Simulation summary

With vdW-DF-cx, we obtain for Ca2CuZnO4 (P4/mmm) (remark: doubtful: it includes the strain energy of another functional's geometry) a formation energy of -2.0 eV/atom. With PET-OMat-S (machine-learned potential), we obtain for CaNi2Ga (R-3m) a formation energy of -0.4 eV/atom. With r2SCAN meta-GGA, we obtain for AgCuMn2O4 (P-6m2) (remark: not the ground state) a formation energy of -1.4 eV/atom. With GGA-PBEsol, we obtain for Pb2TeCl2 (P-3m1) a formation energy of -0.8 eV/atom. With optB88-vdW, we obtain for Na6H4IBr (C2/m) a formation energy of -0.8 eV/atom. Calculations on Hf4TiS6Se4 (P3m1) with r2SCAN+D3(BJ) yield a formation energy of -1.7 eV/atom. With MS-B86bl, we obtain for ordered Nb0.5Ta0.5S1.5Te0.5 (P3m1) (remark: doubtful: it includes the strain energy of another functional's geometry) a formation energy of -0.8 eV/atom. Calculations on CdZr3N (Pmmm) with GGA-PBEsol yield a formation energy of -0.9 eV/atom. With MACE-MPA-0+D3(BJ) (machine-learned potential), we obtain for Ba3P2O2Se6 (P-3m1) a formation energy of -1.6 eV/atom. With MACE-MPA-0 (machine-learned potential), we obtain for Au4SrAs2 (R-3m) a formation energy of -0.3 eV/atom. With GGA-PBEsol, we obtain for Nb2VZn (P4/mmm) a formation energy of 0.0 eV/atom. Calculations on HfPt2 (I4/mmm) with GGA-PBEsol yield a formation energy of -1.0 eV/atom. With PET-OMAD-S (machine-learned potential), we obtain for Mg2LaZn4 (I4/mmm) a formation energy of -0.2 eV/atom. Calculations on Rh2AgZn3 (Cmmm) with RPA@r2SCAN yield a formation energy of -0.4 eV/atom. With OFR2, we obtain for ordered Ga0.6Al0.4P0.4Sb0.6 (R3m) (remark: doubtful: it includes the strain energy of another functional's geometry) a formation energy of -0.3 eV/atom. Calculations on LaCuC2 (Amm2) with HSE06 hybrid DFT (remark: doubtful: it includes the strain energy of another functional's geometry) yield a formation energy of 0.0 eV/atom. Calculations on Mg2ZrCu (I4/mmm) with GGA-PBEsol yield a formation energy of -0.1 eV/atom. Calculations on Y2PtSi (Amm2) with GGA-PBEsol yield a formation energy of -1.1 eV/atom. Calculations on Ag2AuCu2 (Cm) with optB88-vdW (remark: doubtful: it includes the strain energy of another functional's geometry) yield a formation energy of 0.0 eV/atom. Calculations on IrGe (P2_13) with rSCAN (remark: doubtful: it includes the strain energy of another functional's geometry) yield a formation energy of -0.2 eV/atom. As measured, IrGe (Pnma) has a formation enthalpy of -66.2 kJ/mol (by direct synthesis calorimetry). Calculations on Ba3Ga2O6 (I4/mmm) with DFT-LDA (remark: doubtful: it includes the strain energy of another functional's geometry) yield a formation energy of -2.7 eV/atom. With r2SCAN meta-GGA, we obtain for NaSnH (P2_1/m) a formation energy of -0.2 eV/atom. With MS-B86bl, we obtain for ZnCrF6 (R-3) (remark: doubtful: it includes the strain energy of another functional's geometry) a formation energy of -2.2 eV/atom. With PET-MAD-S 1.6 (machine-learned potential), we obtain for NaSrP (F-43m) a formation energy of -1.0 eV/atom. With WC, we obtain for ordered Al2SnTe0.5S0.5 (I-4) (remark: doubtful: it includes the strain energy of another functional's geometry) a formation energy of -0.2 eV/atom. With r2SCAN meta-GGA, we obtain for ordered CsPbBr1.5Cl1.5 (Cm) a formation energy of -1.7 eV/atom. Calculations on Ru2Pt (I4/mmm) with RPA@r2SCAN yield a formation energy of 0.0 eV/atom. With SevenNet-0 (machine-learned potential), we obtain for ordered Ga0.5Al0.5AsSb2 (Cm) a formation energy of 0.0 eV/atom. Calculations on WPtNi2 (I-4m2) with RPA@r2SCAN yield a formation energy of -0.2 eV/atom. Calculations on ordered Sr0.5Ca1.5Bi3 (C2) with MACE-MPA-0 (machine-learned potential) yield a formation energy of -0.6 eV/atom. With GGA-PBEsol, we obtain for Cs2NaAlBrF5 (I4mm) a formation energy of -2.8 eV/atom. Calculations on ZrPdSn (P6_3mc) with LAK yield a formation energy of -0.6 eV/atom.